First-principles data

scheelite-type lutetium orthovanadate (at a pressure of 5 GPa) was studied in DFT (r2SCAN) (remark: without LO-TO splitting), where its highest Γ-point phonon frequency equals 859 cm^-1. Experimentally, LuVO4 (I41/a) at ambient pressure has a highest zone-centre phonon of 830 cm⁻¹ (Raman).